Computed values

WC gives the (010) face of monoclinic ordered Sn₀.₅Ge₀.₅S₀.₅Te₀.₅ (space group Cm) (8.4 Å thick film) an ionization energy of 4.7 eV.
r2SCAN predicts that the (111) face of Cs₂SnI₆ double perovskite (20.0 Å thick film) has an ionization energy of 5.8 eV. Experimentally, Cs2SnI6 (Fm-3m) has an ionisation energy of 5.94 eV (powder, 300 K, UPS).
PW91 gives the (100) surface of In3P2Sb (space group I-4m2) (8.6 Å film) an ionization energy of 4.7 eV.
vdW-DF predicts that the (112̄0) face of rhombohedral B₂NP (space group R3m) (5.8 Å thick film) has an ionization energy of 5.5 eV.
optB88-vdW predicts that the (010) face of orthorhombic InSc₂N₃ (space group Immm) (9.1 Å thick film) has an ionization energy of 4.3 eV.
PBE predicts that the (11-20) surface of ScAlO3 (space group R3c) (10.2 Å film) has an ionization energy of 6.6 eV.
PBEsol predicts that the (110) face of beta-Y₂Si₂O₇ (space group C2/m) (10.7 Å thick film) has an ionization energy of 6.4 eV.
revTPSS predicts that the (010) face of monoclinic ordered Hf₀.₅Zr₀.₅O₂ (space group Pc) (5.2 Å thick film) has an ionization energy of 7.3 eV.
PBE gives the (101) face of tetragonal CaCdF₄ (space group P4/mmm) (6.4 Å thick film) an ionization energy of 8.0 eV.
PBEsol gives the (010) face of orthorhombic RbTlTe (space group Pnma) (5.1 Å thick film) an ionization energy of 2.9 eV.
PBE gives the (11-20) surface of Pb3SeTe2 (space group P-3m1) (4.6 Å film) an ionization energy of 4.8 eV.
rVV10 predicts that the (11-20) surface of CuPt-ordered InAlP2 (space group R3m) (4.0 Å film) has an ionization energy of 5.8 eV.
PBE predicts that a 2D form of B₆P₅N has an ionization energy of 5.1 eV.
PBEsol predicts that the (112̄0) face of rhombohedral ordered In₀.₈Al₀.₂Sb (space group R3m) (4.6 Å thick film) has an ionization energy of 4.9 eV.
r2SCAN predicts that the (110) surface of zinc-blende InSb (space group F-43m) (9.3 Å film) has an ionization energy of 4.8 eV. As measured, it has an ionisation energy of 4.77 eV (single crystal, (110) face, 300 K, p-type, 5e14 cm-3, photoelectric emission).
r2SCAN predicts that a 2D form of BiSbSTe₂ has an ionization energy of 5.4 eV.
PBE gives the (11-20) surface of In2PAs (space group P3m1) (4.3 Å film) an ionization energy of 5.4 eV.
PBE gives a neutral W vacancy in a sheet of WS₂ (36-atom supercell) an ionization energy of 5.6 eV.
PBE gives the (112̄0) face of trigonal In₃P₂As (space group P3m1) (8.5 Å thick film) an ionization energy of 5.1 eV.
WC gives the (111) surface of CaF2 (space group Fm-3m) (9.6 Å film) an ionization energy of 8.1 eV. In experiments on CaF2 (Fm-3m), the ionisation energy is 11.96 eV (printed as work function, Fermi energy plus half the gap).
r2SCAN gives a 2D form of 3R-MoSe₂ (space group R3m) (N = 3 layers) (remark: doubtful) an ionization energy of 5.0 eV.
PBE+D3 predicts that a sheet of Sb2Te3 (space group R-3m) (2 layers) has an ionization energy of 4.6 eV.
PBE predicts that the (112̄0) face of trigonal Na₃ClI₂ (space group P3̄m1) (6.6 Å thick film) has an ionization energy of 5.5 eV.
r2SCAN gives the (111) surface of Na2Te (space group Fm-3m) (4.1 Å film) an ionization energy of 4.3 eV.
PBEsol gives the (001) face of orthorhombic TiO₂ (space group Pnma) (18.1 Å thick film) an ionization energy of 6.6 eV. Experimentally, TiO2 (P42/mnm) has an ionisation energy of 7.36 eV (single crystal, (001) face, photoelectron spectroscopy).
PBEsol gives a sheet of WTe2 an ionization energy of 4.7 eV.
HSE06 predicts that the (100) face of monoclinic ordered Hf₀.₅Ti₀.₅O₂ (space group C2) (7.3 Å thick film) has an ionization energy of 8.7 eV.
vdW-DF-C09 gives a 2D form of monoclinic ordered WS₁.₅Se₀.₅ (space group Pm) (N = 2 layers) (remark: doubtful) an ionization energy of 5.1 eV.
revPBE gives the (110) face of tetragonal SnHfO₄ (space group I4₁md) (7.3 Å thick film) an ionization energy of 7.4 eV.
LAK predicts that the (10-10) surface of Li2ZrF6 (space group P-31m) (4.3 Å film) has an ionization energy of 9.3 eV.
PBE gives the (001) face of tetragonal PbI₂ (space group P4₂/mnm) (9.5 Å thick film) an ionization energy of 6.0 eV.
PBEsol predicts that the (010) surface of InAlN2 (space group Cm) (8.3 Å film) has an ionization energy of 5.4 eV.